Simulation summary

BeWN2 (space group P63mc) by r2SCAN => ρ_calc 10.35 g/cm3, energy above the lowest-energy combination of other phases -94 meV/atom, cohesive energy of the solid 6.25 eV/atom
lead tetroxide (Pb3O4) (space group Pbam) by r²SCAN+rVV10 => ρ_calc 9.88 g/cm3, energy above the lowest-energy combination of other phases 20 meV/atom, cohesive energy of the solid 4.14 eV/atom; vs measured: Pb3O4 (P42/mbc): density = 9070 kg/m³ (293 K); Pb3O4 (tetragonal, P42/mbc): cohesive energy = 3.3927 eV per atom (0 K)
Gd3Tm3AuBi2 (space group P-62m) by r2SCAN (remark: 4f moments left out) => total magnetic moment per atom 2.94 μB/atom
ZnBe2MoN4 (space group Pc) by HSE06 => calculated minimum direct energy gap 3.22 eV
NiSeO3·H2O (space group Ama2) by r²SCAN+U => total magnetic moment per atom 0.00 μB/atom
Ca2CoNiSi6 (space group Amm2), compare: mixture by BEEF-vdW against the same mixture => reaction energy for formation from competing phases with the BEEF-vdW functional 5 meV/atom
NdCrOS (space group R-3m) by r²SCANh => cell volume per atom 17.8 Å³ per atom
Cs2CdF4 (space group I4/mmm) by derived from the RPA on the volume (on PBEsol's orbitals) => density (RPA) 5.13 g/cm3
Ti2NiAs (space group R3m) by PBE => ρ_calc 5.95 g/cm3, energy above the lowest-energy combination of other phases 407 meV/atom, cohesive energy of the solid 4.92 eV/atom, DOS at EF 0.47 per eV per atom
LiAsTeS (space group Cm) by HSE06 => calculated minimum direct energy gap 0.51 eV
FeSeS (space group P21/c) by r2SCAN => cell volume per atom 14.9 Å³ per atom
SiPN3 (space group Cm) by r2SCAN => formation energy per atom -0.76 eV/atom
HfTi2N3Cl3 (space group Pmmn) by r²SCAN+rVV10 => total magnetic moment per atom 0.00 μB/atom
K2NiIrO6 (space group C2/m) by r²SCAN+U => highest magnetic moment on any atom 0.89 μ_B, net magnetization 0.00 T, min(E_non-FM) − EFM -109 meV per magnetic atom
Ti2HgC (space group P63/mmc) by r2SCAN => cell volume per atom 14.7 Å³ per atom
NaCaPuF6 (space group P3) by r2SCAN => cell volume per atom 13.0 Å³ per atom
AgSbI6 (space group P-31c) by r²SCAN+rVV10 => formation energy per atom -0.14 eV/atom
BaMnF4 (space group Cmc21) by r²SCAN+U => total magnetic moment per atom 0.00 μB/atom
BaMgSi (space group Pnma) by r2SCAN => ρ_calc 3.76 g/cm3, energy above the lowest-energy combination of other phases 53 meV/atom, cohesive energy of the solid 3.23 eV/atom; vs measured: BaMgSi (anti-PbFCl type, P4/nmm): density = 3.76 g/cm³ (from cell volume, X-ray)
PbCuO2Br (space group P21/m) by r²SCANh => ρ_calc 6.27 g/cm3, energy above the lowest-energy combination of other phases 156 meV/atom
Pb2BiO2(AsO4) (space group Cmc21) by r2SCAN => formation energy per atom -1.39 eV/atom
SbTeI (space group Pnma) by r²SCAN+rVV10 => formation energy per atom -0.26 eV/atom; vs measured: SbTeI (C2/m): formation enthalpy = -55.9 kJ/mol (at 298 K, by electromotive force measurements)
BaIrSnF (space group P4/nmm) by r2SCAN => formation energy per atom -1.85 eV/atom
Co2BeSi (space group Fm-3m) by PBEsol => calculated energy band gap 0.00 eV